DFT results

At the PBEsol level, rhombohedral NiTiO3 (R32, No. 155) (R32 atomic arrangement with 88% mixed pairs) (remark: not the ground state) shows a calculated band gap of 0.31 eV.
At the r2SCAN level, tetragonal NbNi2Al3 (P4/mmm, No. 123) shows a formation energy of -0.60 eV/atom.
At the rSCAN level, an isolated sheet of SnS2 shows an ionization energy of 7.18 eV.
At the r2SCANh level, cubic Sr2NH (Fd-3m, No. 227) (constrained to the Sr2NF lattice) shows a calculated band gap of 2.54 eV.
At the PBEsol level, TiWNi2Al4 (Pmm2) shows a formation energy of -0.30 eV/atom.
According to GW (G0W0@r2SCAN), ZnTiF6 (Fm-3m) (at 8 GPa) has a calculated smallest direct gap of 8.593 eV.
According to r2SCAN, tetragonal RhCo2Ir2Al5 (P4/mmm, No. 123) has a net magnetic moment of 0.07 μB/atom.
According to PBEsol, monoclinic Nb3Co2Rh (Cm, No. 8) (pressure: 3 GPa) has a density of states within about 0.4 eV of the Fermi level of 1.058 states/eV per atom.
According to rigid-ion Morse (force field), monoclinic LiCaFeO3 (C2, No. 5) has a shear modulus (Hill average) of 58.93 GPa, a Young's modulus (Hill average) of 151.3 GPa, a highest zone-centre vibration of the computed cell of 747.0 cm⁻¹, a Poisson's ratio (Hill average) of 0.284, a longitudinal speed of sound in a polycrystal of 7.074 km/s and a transverse speed of sound in a polycrystal of 3.887 km/s.
According to PBEsol, tetragonal Pb2Hg2ZnSe5 (I-4m2, No. 119) (remark: doubtful) has a hole mass (harmonic mean over directions) of 0.380 m_e.
At the r2SCAN level, tetragonal La2NiGa10 (I4/mmm, No. 139) shows a formation energy of -0.55 eV/atom.
At the HSE06 level, monoclinic Ba3Sr2PbO6 (C2, No. 5) shows a calculated band gap of 3.52 eV.
According to GW (G0W0@r2SCAN), monoclinic Sn3Si2GeN8 (Cm, No. 8) (pressure: 2.5 GPa) has a calculated band gap of 2.42 eV.
At the MACE-MPA-0 (machine-learned potential) level, tetragonal KLaSn2O6 (I-42m, No. 121) ((001) biaxial strain, ε∥ = +2%, ε⊥ = 0) shows an energy relative to the unstrained cell of 9.792 meV/atom and a mean in-plane stress, positive in tension of 5.458 GPa.
At the vdW-DF3-opt1 level, orthorhombic IrIn2 (Fddd, No. 70) shows a density of states within about 0.4 eV of the Fermi level of 0.536 states/eV per atom.
At the HSE06 level, rhombohedral Ti4InGaC2 (R-3m, No. 166) shows a volume of 14.2 Å³/atom.
According to LDA, orthorhombic CaZn2O3 (Immm, No. 71) has a transverse speed of sound in a polycrystal of 3.442 km/s and an elastic Debye temperature of 516.0 K.
At the PBEsol level, tetragonal Na2LiSbSe4 (I-4, No. 82) (remark: doubtful: it relaxed to a cell whose proportions differ from the given one's by over 8%) shows a lowest optical phonon at the zone centre (negative if imaginary) of 32.45 cm⁻¹, an onset of strong absorption (10 per μm) of 1.938 eV, a reflectance at 589 nm of 33.35 %, a refractive index at 589 nm of 3.401, an extinction coefficient at 589 nm of 1.021 and a refractive index at 193 nm of 1.631.
According to r2SCAN, Ni5Cu (P-6m2) (-1.5% biaxial strain in the (0001) plane) has a volume of 10.5 Å³/atom.
According to r2SCAN, tetragonal MgHfZn (P4/nmm, No. 129) has a lattice constant a of 3.277 Å, a lattice constant c of 10.70 Å, a density of 7.750 g/cm³ and a mean distance to the nearest neighbour of 2.827 Å.
At the PBE+U level, hexagonal LiGdSn (P6_3mc, No. 186) shows a largest spin moment on one atom of 7.000 μB.
When unstrained RhAs (Pnma) is measured, the volume is 15.09 Å³/atom (diffraction). At the PET-OMAD-S (machine-learned potential) level, orthorhombic RhAs (Pnma, No. 62) (uniaxial strain ∥ [001]: +0.8%) shows a volume of 15.4 Å³/atom.
According to PBEsol, tetragonal MgZnS2 (P-4m2, No. 115) has a volume of 20.8 Å³/atom.
According to PBEsol, trigonal IrCu2Te6 (P-31m, No. 162) has a density of states within about 0.2 eV of the Fermi level of 0.585 states/eV per atom.